BSb (boron antimonide) [P63mc, No. 186] was studied in r2SCAN meta-GGA, where its calculated minimum direct band gap equals 1.442 eV.
Al3AsGaP3 [Cm, No. 8] (biaxially strained by +1% in the (001) plane) was studied in DFT (PBE), where its calculated minimum direct band gap equals 1.743 eV.
Within HSE06@PBE, In2GaAlN4 [P3m1] (+1.6% biaxial strain in the (0001) plane) is found to have a calculated minimum direct band gap of 1.528 eV.
NaCl-type stannous selenide was studied in GW (G0W0 from PBE) (remark: doubtful: the step to a band edge, which was taken from another method's bands, may not hold here), where its calculated minimum direct band gap equals 0.234 eV. Experiment gives SnSe (orthorhombic layered Pmcn, Pnma) a smallest direct gap of 1.05 eV (300 K, polarised white-light reflection/transmission).